Simulation summary

Q: What does vdW-DF-cx give for Sc2MnNbO7 (Cm)?
A: The calculated Eg is 1.28 eV.

Task: estimate the r2SCAN meta-GGA result for fcc Ag.
Answer: calculated Eg 0.00 eV
Experiment gives it a band gap of 0 eV (a metal, no gap).

Task: estimate the B1WC result for orthorhombic ZrMo2O8 (+1.6% biaxial strain parallel to (001), zero out-of-plane strain).
Answer: calculated Eg 4.63 eV

Task: estimate the DFT (PBEsol) result for Nb2InC (R3m).
Answer: calculated Eg 0.00 eV
Measurements on Nb2InC (P63/mmc) find a band gap of 0 eV (a metal, no gap).

Q: What does r2SCAN meta-GGA give for Ge3C (P63mc)?
A: The calculated Eg is 0.00 eV.

Task: estimate the GW (G0W0@r2SCAN) result for BAl4As4Sb (Imm2).
Answer: calculated Eg 1.28 eV

Task: estimate the DD-r2SCANH result for Cd2SSe (P-4m2).
Answer: calculated Eg 1.94 eV

Task: estimate the DFT (PBEsol) result for Ba2IrCu (Amm2).
Answer: calculated Eg 0.00 eV

Task: estimate the HSE06 hybrid DFT result for LiGaSTe (Cc).
Answer: calculated Eg 3.03 eV

Task: estimate the HSE06 hybrid DFT result for LaCu2HgSi (I4mm).
Answer: calculated Eg 0.00 eV

Task: estimate the QSGW result for N3Cl (Cmc21) (external pressure of 8 GPa).
Answer: calculated Eg 5.55 eV

Q: What does HSE06 hybrid DFT give for BeSiSb2 (I-42d)?
A: The calculated Eg is 0.93 eV.

Task: estimate the HSE06 hybrid DFT result for Sc2ZrGa (P4/mmm).
Answer: calculated Eg 0.00 eV

Q: What does HSE06 hybrid DFT give for Zr2Ti3Al (R-3m)?
A: The calculated Eg is 0.00 eV.

Q: What does HSE06 hybrid DFT give for B2PAs (I-42d) (-0.8% equibiaxial strain in (100))?
A: The calculated Eg is 1.77 eV.

Task: estimate the HSE06 hybrid DFT result for CsCl-type RuAl (-0.5% equibiaxial strain in (110)).
Answer: calculated Eg 0.00 eV
In the lab, unstrained RuAl (Pm-3m) shows a band gap of 0 eV (metallic, no gap).